DFT results

triclinic CsHTeO3 (P1); r2SCANh; average volume per atom 20.3 Å³/atom
NaMnO2 (C2/c); r2SCANh; average volume per atom 10.4 Å³/atom; vs observed: NaMnO2 (C2/m): volume = 10.70 Å³/atom (diffraction)
KBeSb (P-6m2); DFT-r2SCAN; average volume per atom 27.8 Å³/atom
cubic LiPaN2 (Fm-3m); DFT-r2SCAN; average volume per atom 10.7 Å³/atom
monoclinic HgB2S4 (P21/c); r2SCAN+rVV10; average volume per atom 20.6 Å³/atom
monoclinic K2Pb2TeSe2 (C2/c); r2SCAN+rVV10; average volume per atom 36.9 Å³/atom
tetragonal K2MoBr2Cl4 (I4/m); r2SCAN+U+rVV10; average volume per atom 27.5 Å³/atom
rhombohedral MnMo2Cl12 (R-3); r2SCAN+U+rVV10; average volume per atom 23.6 Å³/atom
ScPa3S4 (Pm-3m); DFT-r2SCAN; average volume per atom 20.3 Å³/atom
CsV2O5 (Pmmn); DFT-r2SCAN; average volume per atom 16.7 Å³/atom; vs observed: CsV2O5 (P21/c): volume = 16.89 Å³/atom (diffraction)
Ca2CoTaO6 (P21/m); r2SCAN+U; average volume per atom 11.6 Å³/atom
Li4Sb2S7 (C2); DFT-r2SCAN; average volume per atom 23.8 Å³/atom
orthorhombic CaRe2B6 (Immm); DFT-PBE; average volume per atom 10.1 Å³/atom
rhombohedral MgTiH4 (R-3m); DFT-r2SCAN; average volume per atom 7.7 Å³/atom
Li2CaEu2F8 (I4/mmm); DFT-r2SCAN; average volume per atom 12.6 Å³/atom
monoclinic CuCl2 (C2/m); DFT-PBE; average volume per atom 28.0 Å³/atom